CHGNet 0.3.0+D3(BJ) (machine-learned potential) gives KSc2FeO6 (space group R-3) (remark: without LO-TO splitting) a highest Γ-point phonon frequency of 728 cm-1.
r²SCAN predicts that tetragonal Hg2SnPbAs4 (space group I-42m) (remark: without LO-TO splitting) has a highest Γ-point phonon frequency of 213 cm-1.
HSE06 gives tetragonal MgLa2TlN (space group P4/mmm) (remark: without LO-TO splitting) a highest Γ-point phonon frequency of 338 cm-1.
PET-OMAD-S (machine-learned potential) gives orthorhombic InGa2Al3P6 (space group Pmm2) (remark: without LO-TO splitting) a highest Γ-point phonon frequency of 440 cm-1.
r²SCAN predicts that InGa5BAs7 (space group R3m) (+3% uniaxial strain along [0001], other dimensions held) (remark: without LO-TO splitting) has a highest Γ-point phonon frequency of 595 cm-1.
PBEsol predicts that rhombohedral AlB4P3As2 (space group R3m) (external pressure of 3 GPa) (remark: without LO-TO splitting) has a highest Γ-point phonon frequency of 775 cm-1.
PET-OMAD-S (machine-learned potential) gives B2 ruthenium monosilicide ([111] axis strained uniaxially by -2.4%) (remark: without LO-TO splitting) a highest Γ-point phonon frequency of 301 cm-1.
PBEsol gives tetragonal Mg2YZn4 (space group I4/mmm) (remark: without LO-TO splitting) a highest Γ-point phonon frequency of 398 cm-1.
PET-OMat-S (machine-learned potential) predicts that tetragonal ordered CuIn0.5Ga0.5S2 (space group I-4) (remark: without LO-TO splitting) has a highest Γ-point phonon frequency of 323 cm-1.
MACE-MPA-0 (machine-learned potential) predicts that monoclinic YVOSe2 (space group C2/m) (external pressure of 10 GPa) (remark: without LO-TO splitting) has a highest Γ-point phonon frequency of 447 cm-1.
r²SCAN predicts that rhombohedral ordered K0.5Na0.5BaBr3 (space group R3) ((0001) biaxial strain, ε_∥ = +1.5%, ε_⊥ = 0) (remark: without LO-TO splitting) has a highest Γ-point phonon frequency of 127 cm-1.
HSE06 gives ZrPd3 (space group I4/mmm) (remark: without LO-TO splitting) a highest Γ-point phonon frequency of 183 cm-1.
HSEsol predicts that MoIr2Cu (space group P4/mmm) (remark: without LO-TO splitting) has a highest Γ-point phonon frequency of 249 cm-1.
PET-OMat-S (machine-learned potential) predicts that hexagonal AgTlTe (space group P-6m2) (remark: without LO-TO splitting) has a highest Γ-point phonon frequency of 133 cm-1.
r²SCAN gives Cs2ThBr5I (space group I4mm) (+0.8% uniaxial strain along [100]) (remark: without LO-TO splitting) a highest Γ-point phonon frequency of 187 cm-1.
r²SCAN predicts that hexagonal VIrCo (space group P63/mmc) (biaxially strained by +1.5% in the (0001) plane) (remark: without LO-TO splitting) has a highest Γ-point phonon frequency of 277 cm-1.
MACE-MPA-0 (machine-learned potential) gives tetragonal Fe4HfSi3 (space group P4/mmm) (remark: without LO-TO splitting) a highest Γ-point phonon frequency of 324 cm-1.
r²SCAN gives triclinic ordered InAl0.5Ga0.5BN3 (space group P1) (external pressure of 1.5 GPa) (remark: without LO-TO splitting) a highest Γ-point phonon frequency of 1292 cm-1.
r²SCAN predicts that monoclinic Na2YBiO4 (space group P2/m) (external pressure of 2.5 GPa) (remark: without LO-TO splitting) has a highest Γ-point phonon frequency of 491 cm-1.
r²SCAN gives rhombohedral W2TiSi2C5 (space group R3m) (remark: without LO-TO splitting) a highest Γ-point phonon frequency of 757 cm-1.
PBEsol gives ZnGa2SiP4 (space group I-42m) (remark: without LO-TO splitting) a highest Γ-point phonon frequency of 468 cm-1.
PET-OMAD-S (machine-learned potential) predicts that Cu3SbS4 (space group P-43m) (remark: without LO-TO splitting) has a highest Γ-point phonon frequency of 299 cm-1. As measured, Cu3SbS4 (I-42m) has a highest zone-centre phonon of 344 cm⁻¹ (film, Raman).
vdW-DF-cx gives Na3CrH6 (space group R-3) (remark: without LO-TO splitting) a highest Γ-point phonon frequency of 1652 cm-1.
r²SCAN predicts that trigonal In4Ga2P3As3 (space group P3m1) (external pressure of 2 GPa) (remark: without LO-TO splitting) has a highest Γ-point phonon frequency of 376 cm-1.
r²SCAN predicts that orthorhombic LaSe2 (lanthanum diselenide) (space group Immm) ((010) biaxial strain, ε_∥ = +2.25%, ε_⊥ = 0) (remark: without LO-TO splitting) has a highest Γ-point phonon frequency of 288 cm-1.
HSE06+D3 predicts that monoclinic Br2ICl (space group C2/m) (biaxially strained by +1.5% in the (001) plane) (remark: without LO-TO splitting) has a highest Γ-point phonon frequency of 278 cm-1.
PET-MAD-S 1.6 (machine-learned potential) predicts that tetragonal InY2Ag (space group P4/mmm) (remark: without LO-TO splitting) has a highest Γ-point phonon frequency of 145 cm-1.
r²SCAN predicts that rhombohedral BeCd4Se5 (space group R3m) (remark: without LO-TO splitting) has a highest Γ-point phonon frequency of 528 cm-1.
PBEsol gives YZr3 (space group P-6m2) (remark: without LO-TO splitting) a highest Γ-point phonon frequency of 165 cm-1.
r²SCAN predicts that ZrGeO4 (space group I41/a) (-0.75% biaxial strain in the (001) plane) (remark: without LO-TO splitting) has a highest Γ-point phonon frequency of 806 cm-1. As measured, unstrained ZrGeO4 (I41/a) has a highest zone-centre phonon of 802 cm⁻¹ (powder, Raman spectroscopy).
CAM-B3LYP gives rhombohedral KAuF6 (potassium hexafluoroaurate) (space group R-3m) (remark: without LO-TO splitting) a highest Γ-point phonon frequency of 647 cm-1.
PET-MAD-S 1.6 (machine-learned potential) gives moncheite (platinum ditelluride) ([1-100], [11-20] shear strain component = +0.75%) (remark: without LO-TO splitting) a highest Γ-point phonon frequency of 162 cm-1.